Y3PdAl3Ge2 [#189] by r2SCAN meta-GGA -> mass density 5.580 g/cm^3, mean nearest-neighbour distance 2.759 Å, unit-cell parameter a 6.957 Å, c 4.256 Å, ⟨d⟩ from the Y site to its 15 NNs 3.265 Å
Mg4IrCu [I422], at 2.5 GPa by AM05 -> cell volume per atom 17.3 Å³ per atom
ordered Mg0.5Hg0.25Zn0.25Te0.5Se0.5 [#25] by DFT (PBEsol) (remark: doubtful) -> average high-frequency dielectric constant 7.955, n_∞ (orientational average) 2.821
quartz (SiO2) [#154] by HSE06 hybrid DFT -> theoretical bandgap energy 7.81 eV; vs observed: band gap 8.9 eV (α-quartz)
Hg2ZnSeTe2 [#8] by DFT-LDA -> cell volume per atom 29.6 Å³ per atom
wurtzite GaN [P63mc], +3% biaxial strain in the (11-20) plane, other dimensions held by PET-MAD-S 1.6 (machine-learned potential) -> total energy per atom referenced to zero strain 27.57 meV per atom, avg. in-plane stress (+ = tension) 12.17 GPa
orthorhombic CuGeO3, -0.5% biaxial strain in the (001) plane by r2SCAN+D3(BJ) (remark: not the ground state) -> lowest Γ-point phonon frequency excluding acoustic modes (imaginary reported as negative) 56.66 cm⁻¹
KCd2InSe4 [#121] by DFT (PBEsol) (remark: doubtful: it relaxed to a cell whose proportions differ from the given one's by over 8%) -> cell volume per atom 30.7 Å³ per atom
Rh3PtAl4 [#123] by MACE-MPA-0 (machine-learned potential) -> formation energy from the elements -1.05 eV per atom
ordered Cs0.5K0.5InPb [#99], +3.38% shear strain between [100] and [001] by SOGGA (remark: doubtful) -> near-Fermi-level density of states (DOS, window half-width ≈ 0.2 eV) 0.163 states/eV per atom
MnCo2Sn [Fm-3m] by HSEsol -> cell volume per atom 13.4 Å³ per atom; vs observed: volume 13.57 Å³/atom (diffraction)
CdHfAs2 [#166], on the lattice of MgHfAs2 by DFT (PBEsol) -> near-Fermi-level density of states (DOS, window half-width ≈ 0.2 eV) 0.271 states/eV per atom, ⟨v_F⟩ 5.704 10⁵ m/s
chalcopyrite ZnSiN2, at 5 GPa by evGW0@PBEsol -> theoretical E_g (direct) 4.892 eV
Li5PS [#123] by r2SCAN meta-GGA -> m_h* (harmonic average over directions) 0.457 m_e
Pb2SnSTe2 [P3m1], -0.8% biaxial strain in the (0001) plane by vdW-DF3-opt2 -> total energy per atom referenced to zero strain 0.899 meV per atom, avg. in-plane stress (+ = tension) -0.561 GPa
Ga2TaAsO8 [#65], -3.6% biaxial strain in the (010) plane, other dimensions held by PET-MAD-S 1.6+D3(BJ) (machine-learned potential) -> total energy per atom referenced to zero strain 63.34 meV per atom, avg. in-plane stress (+ = tension) -30.71 GPa